Calculated properties

| compound | space group | system | theory | remark | result | expt. |
|---|---|---|---|---|---|---|
| KNaLiP | R3m | - | PBEsol | - | lowest optical phonon at the zone centre (negative if imaginary) 97.30 cm⁻¹; mean lattice thermal conductivity at 300 K 1.548 W/(m K); lattice thermal conductivity across the c axis at 300 K 1.851 W/(m K); lattice thermal conductivity along the c axis at 300 K 0.940 W/(m K); mean lattice thermal conductivity at 300 K with a single isotope of each element 1.554 W/(m K) | - |
| Sn3SeTe2 | P-3m1 | on the lattice of Pb3SeTe2 | TASK | - | calculated band gap 0.60 eV | - |
| BaAg2Sn2 | I4/mmm | - | SevenNet-l3i5 (machine-learned potential) | without LO-TO splitting | highest zone-center phonon 139 cm-1 | - |
| CaMn2P2 | P-3m1 | -0.75% uniaxial strain along [0001] | TPSS | - | magnetic moment 0.84 μB/atom | - |
| CuNiSn4 | P4/mmm | - | AM05 | - | formation energy -0.12 eV/atom | - |
| NbPtSi | P4/nmm | - | LDA | - | density of states within about 0.2 eV of the Fermi level 0.496 states/eV per atom | - |
| Pt6Si3Ge | C2/m | - | r²SCAN | - | mean distance from Ge to its 7 nearest neighbours 2.623 Å; mean distance from Si to its 7 nearest neighbours 2.519 Å | - |
| W2Mo2Si7Ge | I4mm | - | r²SCAN | - | density 8.438 g/cm³; mean distance to the nearest neighbour 2.590 Å; lattice constant a 4.556 Å; lattice constant c 15.71 Å; mean distance from Ge to its 10 nearest neighbours 2.642 Å; mean distance from Si to its 10 nearest neighbours 2.626 Å | - |
| HfZrGeN | P-6m2 | on the lattice of HfZrSnN | PBEsol | - | resistivity from phonons at 300 K (in the basal plane) 20.12 μΩ cm; resistivity from phonons at 300 K (along c) 59.13 μΩ cm; electron-phonon coupling constant λ 0.645; electrons' mean free path at 300 K 4.947 nm | - |
| Mg3BN3 | P4/mmm | - | PET-OMat-S (machine-learned potential) | - | volume 10.9 Å³/atom | Mg3BN3 (P63/mmc): volume 12.46 Å³/atom (diffraction) |
| MgHg5ZnTe7 | R3m | - | r²SCAN | - | lowest optical phonon at the zone centre (negative if imaginary) 13.55 cm⁻¹ | - |
| NbPtIn | F-43m | - | r2SCAN-L | - | volume 20.5 Å³/atom | - |
| Nb5W3 | P4/mmm | - | rMS-RPBEl | - | density of states within about 0.2 eV of the Fermi level 0.860 states/eV per atom | - |
| Ca2NI | P63/mmc | +3% biaxial strain in the (10-10) plane | mBEEF | - | volume 24.5 Å³/atom | - |
| MgScCu4 | F-43m | - | r²SCAN | without LO-TO splitting | highest zone-center phonon 300 cm-1 | - |
| TaP | I41md | -1.2% uniaxial strain along [001] | r²SCAN | - | lowest optical phonon at the zone centre (negative if imaginary) 143.4 cm⁻¹ | - |
| BaCa3Se4 | Cmmm | on the lattice of BaCa3S4 | r²SCAN | - | static dielectric constant 10.5 | - |
| GeSi5 | P3m1 | -1.5% biaxial strain in the (0001) plane | PBEsol | - | energy relative to the unstrained cell 6.210 meV/atom; mean in-plane stress, positive in tension -3.316 GPa | - |
| LuAlO3 | R-3c | - | PBEsol+U | - | volume 9.9 Å³/atom | - |
| ScAgGa | Imm2 | - | PBEsol | - | volume 18.0 Å³/atom | - |
| ReAlSi | I4mm | - | PBEsol | - | lattice constant a 3.167 Å; lattice constant c 8.022 Å; density 9.959 g/cm³; mean distance to the nearest neighbour 2.571 Å | - |
| In4NSb3 | Pmm2 | - | HSE06 | - | volume 28.9 Å³/atom | - |
| B3N2P | Imm2 | +1.2% biaxial strain in the (100) plane | PBEsol | - | calculated band gap 0.37 eV | - |
| SnGeSeTe | Pmn21 | - | r2SCAN+rVV10 | without LO-TO splitting | highest zone-center phonon 189 cm-1 | - |